Calculated properties

Compound; Space group; Case; Functional; Remark; Result; measured
FeY2C2; C2/m, monoclinic; (001) in-plane biaxial strain of -3%; PET-OMat-S (machine-learned potential); -; average volume per atom 15 Å³ per atom; -
CoGaF6; R-3, rhombohedral; -; GGA-PBEsol; -; "spin polarisation near the Fermi level -100 %; maximum local spin moment 3.114 μB"; -
SeO2; Pmc21, orthorhombic; +1.5% biaxial strain in (100), no Poisson relaxation; r2SCAN+D4; -; "photon energy at which the absorption coefficient reaches 10 μm⁻¹ 4.602 eV; spectral reflectance at 589 nm 11.90 %; refractive index at 589 nm 2.053; k (589 nm) 0.000; refractive index at 193 nm 2.130; k (193 nm) 1.246"; unstrained SeO2 (P42/mbc): refractive index 1.76 (at 589 nm)
Cs2AuRhCl6; Fm-3m; -; r²SCAN; -; formation energy per atom -1.3 eV atom⁻¹; -
MgIn3; Pm-3m; -; LDA; doubtful; mean Fermi speed 12.96 10⁵ m/s; -
TiTaNiGa5; P4/mmm; -; GGA-PBEsol; -; net magnetization 0.1 μB per atom; -
Rh4Ir; I4/m, tetragonal; -; GGA-PBEsol; -; bulk modulus 315 GPa; -
MnNaO2; P2/c, monoclinic; -; GGA-PBEsol; -; maximum local spin moment 3.432 μB; MnNaO2 (C2/m): ordered moment 2.92 μB (for Mn, neutron powder diffraction)